Simulation summary

SbI$_3$Br$_2$Cl$_6$ [P$\bar{1}$, triclinic] by r2SCAN+D4 -> volume 33.9 Å³ per atom
WCa$_3$O$_6$ [R3, rhombohedral] by r2SCAN meta-GGA -> volume 13.3 Å³ per atom [expt.: WCa3O6 (P21/c): volume = 12.91 Å³/atom (diffraction)]
Ag2CdGeS4 [Pna21] by the study of doping limits (r2SCAN, against HSE06's band edges) -> n-type doping limit below the CBM 0.39 eV, p-type Fermi-level pinning energy above the valence-band maximum 0.40 eV, larger of the n-type and p-type doping limits 0.40 eV
Ti$_3$LiNa$_2$C$_3$ [Cmcm, orthorhombic] by r2SCAN meta-GGA -> magnetization M 0.00 μB per atom
sphene (TiCaSiO$_5$) [C2/c, monoclinic] by r2SCAN meta-GGA -> shear modulus G 76 GPa, Young's modulus E 192 GPa
L10 PdFe by r2SCAN meta-GGA -> formation energy -0.12 eV atom⁻¹
Pt$_4$Pa$_3$Y [P$\bar{1}$, triclinic] by r2SCAN meta-GGA -> magnetization M 0.00 μB per atom
TaO$_5$As [P4$_1$2$_1$2, tetragonal] by r2SCAN meta-GGA -> volume 15.6 Å³ per atom
Mn$_7$Ag$_8$LaF$_{48}$ [P1, triclinic] by r2SCAN+U -> formation energy -2.15 eV atom⁻¹
LuSe [R3m] by r2SCAN meta-GGA -> magnetization M 0.00 μB per atom
AgBa$_3$TeO$_6$Cl [P2$_1$/m, monoclinic] by r2SCAN meta-GGA -> density 5.78 g cm⁻³, E$_{compound}$ − E$_{competing}$ phases 21 meV per atom, E$_{coh}$ per atom 4.63 eV atom⁻¹
IrRuY$_2$ [P4/mmm, tetragonal], (110)-oriented surface by r2SCAN meta-GGA -> workfunction 3.74 eV